compound	space group	system	functional	remark	result	lab value
Co$_4$Ni$_3$	Immm	(110) surface, 8.0-Å-thick slab	DFT-r2SCAN	-	work function 5.0 eV	-
LaCo$_4$B$_4$	P4$_2$/n	-	WC	doubtful: it includes the strain energy of another functional's geometry	formation energy -0.5 eV/atom	-
Cd$_6$HgSeTe$_6$	R3m	Sb atom occupying a Te lattice site (site 4 of 6), 1-in-18 replacement	AM05	doubtful: the moment doesn't fit the electron count, so bands are partly filled on this k-mesh	net spin moment of the cell 0.530 μB; largest spin moment on one atom 0.058 μB	-
Ni$_2$Al$_9$	P2$_1$/c	Zn atom occupying an Al lattice site (site 5 of 5), 1-in-36 replacement	PET-MAD-S 1.6 (machine-learned potential)	-	substitution energy 0.2 eV	-
RhBi$_2$	P2$_1$/c	(010) surface, 13.6-Å-thick slab	DFT-r2SCAN	-	surface energy 0.8 J/m2	-
Ca2Zn3Al	P63/mmc	(10-10) surface, 9.6 Å film	DFT-r2SCAN	-	surface energy 0.8 J/m2	-
ordered W$_{0.5}$Mo$_{0.5}$Al	P4mm	(110) surface, 4.6-Å-thick slab	r2SCAN+rVV10	doubtful: it includes the strain energy of another functional's geometry	surface energy 2.1 J/m2	-
A15 Mo	-	-	r2SCAN+SOC	-	density of states within about 0.2 eV of the Fermi level 0.517 states/eV per atom	-
Rb2Mg3GeP4	C222	neutral He interstitial, 30-atom cell	DFT-PBEsol	-	computed widest gap near the Fermi level 0.943 eV; computed gap between filled and empty levels 0.943 eV	-
KGaSe$_2$	C2/c	(001) surface, 10.7-Å-thick slab	HISS	-	computed band gap 3.8 eV	-
Ti$_2$Mo	I4/mmm	-	DFT-r2SCAN	-	lattice constant a 3.212 Å; lattice constant c 9.553 Å	-
ordered Ca$_2$NBr$_{0.5}$I$_{0.5}$	R-3m	(11-20) surface, 3.7-Å-thick slab	r2SCAN+rVV10+SOC	-	ionization energy 3.3 eV	-
CaRuBN	P4/nmm	-	DFT-PBEsol	-	volume 13 Å³/atom	-
CeRh2B2C	I4/mmm	(100) surface, 7.6 Å film	DFT-r2SCAN	-	surface energy 2.2 J/m2	-
La$_2$Ni$_2$O$_5$	C2/c	In atom occupying a Ni lattice site (6-fold site), 1-in-8 replacement	DFT-PBEsol	doubtful: the moment doesn't fit the electron count, so bands are partly filled on this k-mesh	density of states within about 0.4 eV of the Fermi level 0.197 states/eV per atom; spin polarisation near the Fermi level -46.61 %; net spin moment of the cell 3.577 μB; largest spin moment on one atom 1.147 μB	-
MgVO$_3$	Cmcm	(110) surface, 18.6-Å-thick slab	DFT-r2SCAN	-	surface energy 1.3 J/m2	-
K$_2$TaSnO$_6$	Fm-3m	neutral O interstitial, simulation box of 30 atoms	HSEsol	doubtful: the average over energy may be far from the value at the Fermi level itself, and can even change the other way	density of states within about 0.4 eV of the Fermi level 0.408 states/eV per atom	-
Co$_3$Si	Cmcm	-	BEEF-vdW	-	density of states within about 0.2 eV of the Fermi level 0.625 states/eV per atom; spin polarisation near the Fermi level -30.37 %; largest spin moment on one atom 1.587 μB	-
CsGaH$_4$	Pnma	-	DFT-HSE06	-	lattice constant a 10.05 Å; lattice constant c 7.980 Å; density 2.866 g/cm³	-
VCr$_3$	Cmcm	neutral Cr vacancy (next to 4 Cr and 4 V), in the vanadium-rich limit, using a cell of 32 atoms	DFT-r2SCAN	-	formation energy 3.2 eV	-
Pt3CuAl2	P4/mmm	(110) surface, 6.0 Å film	DFT-PBEsol	-	work function 5.0 eV	-
MgNi$_5$	Cmmm	(100) surface, 10.7-Å-thick slab	PET-OMat-S (machine-learned potential)	-	surface energy 2.0 J/m2	-
η-UO$_3$	-	(100) surface, 5.2-Å-thick slab	r2SCAN+rVV10	-	computed band gap 2.3 eV	bulk UO3 (phase not stated): band gap 2.3 eV
ScBiO$_3$	Pnma	(100) surface, 8.8-Å-thick slab	DFT-PBEsol	-	electron affinity 3.4 eV	-
ZrGe$_2$N$_4$	Cc	In atom occupying a Zr lattice site, In doping level: 25%	r2SCAN0	-	computed widest gap near the Fermi level 2.863 eV; computed gap between filled and empty levels 2.863 eV; net spin moment of the cell 1 μB; largest spin moment on one atom 0.640 μB	-
TaB	P21/m	-	MACE-MPA-0 (machine-learned potential)	-	volume 11 Å³/atom	TaB (Cmcm): volume 11.21 Å³/atom (diffraction)
MnCoB$_2$	Pmc2$_1$	(010) surface, 7.9-Å-thick slab	DFT-PBEsol	-	work function 4.6 eV	-
ordered Cd$_{0.8}$Zn$_{0.2}$O	R3m	-	DFT-HSE06	-	mean electron effective mass 0.17 m_e	-
SrLaCuTe$_3$	P2$_1$/m	(010) surface, 8.7-Å-thick slab	DFT-HSE06	-	ionization energy 5.2 eV	-
LiMnIrO$_6$	P312	(11-20) surface, 5.0-Å-thick slab	DFT-PBEsol	doubtful	ionization energy 6.5 eV	-
InAl$_2$As$_3$	Cmc2$_1$	-	r2SCAN+D3(BJ)-ATM	-	computed widest gap near the Fermi level 1.745 eV; computed gap between filled and empty levels 1.745 eV	-
ordered SrMg$_{0.5}$Zn$_{0.5}$Bi$_2$	I-4m2	(100) surface, 4.5-Å-thick slab	DFT-r2SCAN	-	electron affinity 3.6 eV	-